Computed values

| formula | symmetry | case | method | volume per atom [Å3/atom] | observed |
|---|---|---|---|---|---|
| TaW2Ti | Imm2, orthorhombic | - | EAM (force field) | 16.8 | - |
| TaNi2B4 | Immm, orthorhombic | - | PBEsol | 8.5 | - |
| Cd3Hg3Se5Te | P3m1, trigonal | - | r²SCAN+D4+SOC | 29.6 | - |
| Co2Fe7 | P-31m, trigonal | - | EAM (force field) | 11.6 | - |
| Cd4S3Te | R3m, rhombohedral | - | HISS+SOC | 27.2 | - |
| Ba2GdTaO6 | Fm-3m | - | PBEsol | 15.2 | - |
| Cr3Si-type Mo3Sn | - | - | WC | 16.3 | - |
| Cu2Te2S | C2/m, monoclinic | +3% isotropic strain within the (001) plane | r2SCAN | 23.0 | - |
| anti-CdI2-type Ti2O | P-3m1, trigonal | - | r2SCAN | 12.1 | - |
| CdSnZn2Te4 | I-4, tetragonal | uniaxially strained by +0.75% along [001] | r²SCANh | 34.0 | - |
| TaAlIr3 | Cmcm | - | HSE06 | 14.8 | - |
| Ba3Y4O9 | R3, rhombohedral | - | MACE-MPA-0 (machine-learned potential) | 17.6 | - |
| NbFe2In | Fm-3m | +1% biaxial strain in the (110) plane | PBEsol | 14.0 | - |
| CaLa2Ni2 | P2/m, monoclinic | - | PBEsol | 25.4 | - |
| Ta2O5 | C2/m | at 12 GPa | r2SCAN | 12.7 | Ta2O5 (Pmmm) at ambient pressure: volume = 12.73 Å³/atom (diffraction) |
| PtAl4Si | P4/mmm | - | rev-vdW-DF2 | 17.6 | - |